Calculated properties

formula, symmetry, lab value, method, volume [Å³/atom]
In₈Au₃Cu, #221, -, r2SCAN meta-GGA, 23.0
zinc-blende GaAs, #216, volume = 22.59 Å³/atom (diffraction), r2SCAN+D3(BJ), 22.6